orthorhombic ZnGeN2(100) slab in No. 33, film thickness 5.4 Å by HSE06@PBE -> calculated energy gap 2.75 eV [experiment: bulk ZnGeN2 (Pna21): band gap 3.2 eV (powder, diffuse reflectance at room temperature)]